{"formula": "MnN2Ni5Sn2", "sg": "I4/mmm", "xc": "SevenNet-l3i5 (machine-learned potential)", "arithmetic mean of the Voigt and Reuss shear moduli [GPa]": 31.76, "aggregate Young's modulus Y (VRH) [GPa]": 89.22, "maximum zone-centre vibrational frequency of the computational cell [1/cm]": 569.6, "Poisson's ratio (Voigt–Reuss–Hill average)": 0.405, "polycrystalline P-wave velocity [km/s]": 4.832, "v_t (polycrystal) [km/s]": 1.933}
{"formula": "InLaSe3", "sg": "Pnma", "case": "in the unit cell of LaLuSe3", "xc": "r²SCAN", "frequency of the lowest Γ-point optical mode (negative values denote imaginary frequencies) [1/cm]": 23.20, "average ε_∞": 9.068, "orientationally averaged refractive index in the long-wavelength limit": 3.011}
{"formula": "CdMg2O3", "sg": "P-3m1", "case": "4 GPa", "xc": "PET-OMat-S (machine-learned potential)", "volume [A^3/atom]": 10.7}
{"formula": "ZrTi3Te8", "sg": "R-3m", "xc": "r²SCAN+rVV10", "remark": "doubtful", "near-Fermi-level density of states (DOS, window half-width ≈ 0.4 eV) [states/eV per atom]": 0.391}
{"formula": "MgO5Zn4", "sg": "I4/mmm", "case": "+1.5% biaxial strain parallel to (100)", "xc": "r²SCAN", "calculated lowest direct band-gap energy E_dir [eV]": 2.874, "experimental value": "Zn0.8Mg0.2O (alloy, Fm-3m): smallest direct gap = 4.73 eV (film, abstract says band gap)"}
{"formula": "Br5PRb2", "sg": "I4mm", "xc": "r²SCAN", "enthalpy of formation [eV per atom]": -1.30}
{"formula": "LiPbRuTa", "sg": "F-43m", "xc": "GGA-PBEsol", "volume [A^3/atom]": 16.0}
{"formula": "Co3Si", "sg": "Fm-3m", "xc": "r²SCAN", "volume [A^3/atom]": 10.6}
{"formula": "Ni2AuSn2", "sg": "P3m1", "case": "at 9 GPa", "xc": "HSE12", "volume [A^3/atom]": 15.7}
{"formula": "BaLaO6Zr2", "sg": "P4/mmm", "xc": "HSE", "enthalpy of formation [eV per atom]": -3.28}
{"formula": "NbTa", "sg": "P2_1/m", "xc": "HSEsol", "frequency of the lowest Γ-point optical mode (negative values denote imaginary frequencies) [1/cm]": 79.74}
{"formula": "Al3HfInV2", "sg": "Fmm2", "xc": "GGA-PBEsol", "near-Fermi-level density of states (DOS, window half-width ≈ 0.4 eV) [states/eV per atom]": 0.590, "arithmetic mean of the Voigt and Reuss shear moduli [GPa]": 83.35, "aggregate Young's modulus Y (VRH) [GPa]": 206.8, "maximum zone-centre vibrational frequency of the computational cell [1/cm]": 383.2, "mixing energy relative to HfV2In4 and HfV2Al4 in the I4/mmm structure [meV per atom]": 19.04, "Poisson's ratio (Voigt–Reuss–Hill average)": 0.241}